Calculated properties

According to DFT (PBE), Dion–Jacobson layered perovskite rubidium calcium niobate has a volume of 14.8 Å³ per atom. In the lab, it shows a volume of 13.88 Å³/atom (298 K, diffraction).
At the DFT-LDA level, orthorhombic Cu₃LiNi₃Sn (Amm2) shows a volume of 11.8 Å³ per atom.
At the DFT (PBEsol) level, fluorite cerium(IV) oxide (+0.5% biaxial strain in the (111) plane) shows a volume of 13.2 Å³ per atom. When unstrained CeO2 (Fm-3m) is measured, the volume is 13.19 Å³/atom (295 K, diffraction).
According to GFN1-xTB (tight binding), 4H-silicon carbide (+1% uniaxial strain along [11-20]) has a volume of 11.4 Å³ per atom. Measurements on unstrained SiC (R3m) find a volume of 10.33 Å³/atom (diffraction).
At the DFT (PBEsol) level, orthorhombic HfNbO₈Ti₂ (Pmmm) (at 8 GPa) shows a volume of 10.9 Å³ per atom.
At the DFT (PBEsol) level, tetragonal C₂TaTi (P4/mmm) (+2.4% uniaxial strain along [100]) shows a volume of 10.6 Å³ per atom.
According to DFT (PBEsol), hexagonal AsGaTi₆ (P6̄m2) (-1% biaxial strain in the (0001) plane) has a volume of 15.3 Å³ per atom.
According to DFT (PBEsol), rhombohedral PbS₂Sn (R3̄m) (+0.5% biaxial strain in the (11-20) plane) has a volume of 24.8 Å³ per atom.